DFT results

GaN; PBE+D3 (remark: doubtful: it includes the strain energy of another functional's geometry); formation energy: -0.7 eV/atom; vs observed: formation enthalpy = -130 kJ/mol (a quantity whose measured values have been debated)
TaHfSi [No. 69]; SevenNet-l3i5 (machine-learned potential); formation energy: -0.6 eV/atom
L10 PtPd [No. 123], (110) slab, film thickness 17.5 Å; r²SCAN; surface energy: 1.9 J/m2
B$_3$N$_2$P [No. 8], neutral $\mathrm{V_{B}}$ (site 1 of 6), pure-element reservoirs, 36-atom supercell; r²SCAN (remark: doubtful: it includes the strain energy of another functional's geometry); formation energy: -0.3 eV
In3GaSe2S2 [P3m1]; PBEsol+D3(BJ); hole mass (harmonic mean over directions): 0.168 m_e
Zr3CN2 [Immm]; GGA-PBEsol (remark: doubtful: it includes the strain energy of another functional's geometry); energy of mixing from ZrN and ZrC in the Fm-3m structure: -38.05 meV/atom
t-HfO$_2$, (100) slab, film thickness 8.9 Å; r²SCAN; electron affinity: 1.6 eV; vs observed: HfO2 (phase not stated): electron affinity = 2.7 eV
Mn [P4132]; CHGNet 0.3.0 (machine-learned potential); volume: 11 Å³/atom; vs observed: Mn (I-43m): volume = 12.20 Å³/atom (diffraction)
MgHfB4 [Pmmm], neutral H interstitial, 24-atom cell; r²SCAN; density of states within about 0.4 eV of the Fermi level: 0.177 states/eV per atom
WNbS$_4$ [No. 51], nanosheet, 1 layer thick; GGA-PBEsol; work function: 5.9 eV
Mg$_4$AsBrCl$_4$ [No. 38]; r²SCAN; mean electron effective mass: 0.31 m_e
θ-Al2O3 [C2/m], (110) surface, 11.3 Å film; PET-MAD-S 1.6 (machine-learned potential); surface energy: 2.5 J/m2; vs observed: Al2O3 (phase not stated): mean surface energy = 0.905 J/m² (face)
Mo$_2$Si$_3$C$_5$ [No. 44]; PET-MAD-S 1.6 (machine-learned potential); volume: 11 Å³/atom
ReMoS$_2$Se$_2$ [No. 8]; PBE+D3(BJ); lattice constant a: 12.57 Å; lattice constant b: 3.174 Å; lattice constant c: 5.559 Å; density: 7.638 g/cm³; mean distance to the nearest neighbour: 2.428 Å; β of the conventional cell: 98.65 °
AlSc$_3$Y$_2$N$_6$ [No. 12]; r²SCAN; calculated smallest direct gap: 1.462 eV
PbSnO3 [Cmcm], neutral Pb-on-Sn antisite, 30-atom cell, from the pure elements; PBE+D3(BJ); formation energy: 2.4 eV
CdGeBr$_2$Cl$_4$, nanosheet; SevenNet-0 (machine-learned potential) (remark: doubtful: the cell and its end members may not have kept one structure); energy of mixing from CdGeBr6 and CdGeCl6 as such sheets: 4.326 meV/atom
L12 Al$_3$Li, (111) slab, film thickness 20.9 Å; PBE+D3(BJ); work function: 4.0 eV
SnGeSi4 [Imm2], (010) surface, 4.0 Å film, hydrogen-capped; GGA-PBEsol; ionization energy: 4.7 eV
NiSi [Pmmn]; MACE-MPA-0 (machine-learned potential) (remark: doubtful: it relaxed to a cell whose proportions differ from the given one's by over 8%); volume: 12 Å³/atom; vs observed: NiSi (Pnma): volume = 12.15 Å³/atom (diffraction)
ScLiTe$_4$ [No. 14], (001) slab, film thickness 10.4 Å; GGA-PBE (remark: doubtful: it includes the strain energy of another functional's geometry); surface energy: 0.3 J/m2
Hf$_2$ZrBa$_3$O$_9$ [No. 123], $\mathrm{Nb_{Hf}}$, substituted fraction x = 1/4; GGA-PBEsol (remark: doubtful); substitution energy: 2.8 eV
ZnO, (10$\bar{1}$0) slab, film thickness 5.7 Å; GGA-PBE; surface energy: 0.8 J/m2
SnGe$_3$AsS$_2$Cl [No. 6], nanosheet, 2-layer; rev-vdW-DF2; calculated band gap: 0.0 eV
SnBaS$_2$ [No. 14], (010) slab, film thickness 6.0 Å; PBE+D3; electron affinity: 1.7 eV
Hg3Zn3STe5 [P3m1]; GGA-PBEsol; shear modulus (Hill average): 17.36 GPa; Young's modulus (Hill average): 46.45 GPa; elastic constant C11: 70.22 GPa; elastic constant C12: 37.97 GPa; elastic constant C13: 31.03 GPa
GaAlAsBi [No. 160], (11$\bar{2}$0) slab, film thickness 6.3 Å; LDA; surface energy: 0.6 J/m2
Fe$_3$Mn$_3$Ge$_2$ [No. 38], $\mathrm{Co_{Mn}}$ (site 1 of 2), 16.7% Co doping; GGA-PBE; lattice constant a: 4.155 Å; lattice constant b: 5.142 Å; lattice constant c: 8.945 Å; mean distance from the doped site to its 12 nearest neighbours: 2.560 Å; change in volume per atom: -0.158 %
Cu$_2$NiCo [No. 8], $\mathrm{Ir_{Co}}$ (next to 2 Co, 5 Cu and 5 Ni), substituted fraction x = 1/6; GGA-PBE (remark: doubtful); net spin moment of the cell: 11.56 μB
SiGe [Cm], As substituting for Ge (site 3 of 5), 10% As; GGA-PBEsol; calculated widest gap near the Fermi level: 0.266 eV; calculated gap between filled and empty levels: 0.000 eV; vs observed: Si0.5Ge0.5 (alloy, amorphous): optical gap = 1.43 eV (film, hydrogenated a-Si,Ge:H, about 50 at.% Ge, magnetron sputtered, Tauc plot)
Sb6STe8 [C2/m], sheet, 2 layers; SCAN; electron affinity: 4.4 eV
SnSb2Te4, sheet; HSE06@PBE; ionization energy: 5.0 eV